Simulation summary

Within PBEsol+U, VMo₃Se₈ [P6̄m2, No. 187] (remark: without LO-TO splitting) is found to have a top zone-centre optical mode of 362 cm⁻¹.

Tl₃TaS₄ [I4̄3m, No. 217] was studied in r2SCAN+rVV10, where its average volume per atom equals 28 Å³/atom. Experimentally, Tl3TaS4 (I-43m) has a volume of 28.20 Å³/atom (diffraction).

Within r2SCAN and r2SCAN+rVV10, Ag₂MgSiSe₄ [I4̄2m, No. 121] (remark: signs depend on the cell's orientation) is found to have an ionic Pockels coefficient r41 of 0.82 pm/V and an ionic Pockels coefficient r63 of 0.29 pm/V.

Within r2SCAN, cubic GeV₄S₈ (remark: may be too low, without LO-TO splitting) is found to have a maximum phonon frequency of 434 cm⁻¹.